LDA predicts that Cr2NbZrGe2 in P4mm has a theoretical bandgap of 0.0 eV. HSE predicts that Al4Au3AgO8 in R-3m has a C13 of 88.21 GPa, a C33 of 522.4 GPa, a C44 of 33.94 GPa, a Poisson's ratio (Voigt–Reuss–Hill average) of 0.317, a longitudinal acoustic velocity (polycrystalline average) of 5.756 km/s and an isotropic aggregate V_S of 2.982 km/s. GGA-PBEsol predicts that Mn3Co2Pt3Ni4 in P2/m has a N(E) within ~0.4 eV of E_F of 1.263 states/eV per atom, a spin polarisation near the Fermi level of 7.56 % and a largest local magnetic moment (spin contribution) of 3.227 μB. When Nb2Mg4O9 (P-3c1) is measured, the volume is 10.79 Å³/atom (diffraction). MACE-MPA-0 (machine-learned potential) predicts that Nb2Mg4O9 in P321 (P321 ordered phase, 50% dissimilar pairs) has an atomic volume of 12 Å³ per atom. MACE-MPA-0 (machine-learned potential) predicts that C15 Al2Sc in Fd-3m has an atomic volume of 18 Å³ per atom. GGA-PBEsol gives Ti4InN2S in P-6m2 a N(E) within ~0.2 eV of E_F of 0.514 states/eV per atom, a VRH shear modulus G of 112.2 GPa, an E_Hill of 275.9 GPa, a C11 of 310.0 GPa, a C12 of 90.46 GPa and a C13 of 105.1 GPa. MACE-MPA-0 (machine-learned potential) gives AlGa2PAs2 in P3m1 an atomic volume of 23 Å³ per atom. r2SCAN+D3(BJ) predicts that C5H10N2Te2 in C2/c (remark: doubtful) has a CBM effective mass of 2.96 m_e. r2SCAN+D3(BJ) predicts that face-centered cubic Rn has an atomic volume of 66 Å³ per atom. GGA-PBEsol gives Sn2Mn2Ba in I4/mmm a N(E) within ~0.2 eV of E_F of 0.407 states/eV per atom and a largest local magnetic moment (spin contribution) of 3.601 μB. MS-B86bl gives Ga5NiLu in P4/mmm (ε_biax = +1.5% in the (001) plane) a N(E) within ~0.2 eV of E_F of 0.358 states/eV per atom. HSE gives Pt4MgCa in F-43m (in the unit cell of CaMgNi4) a theoretical bandgap of 0.0 eV.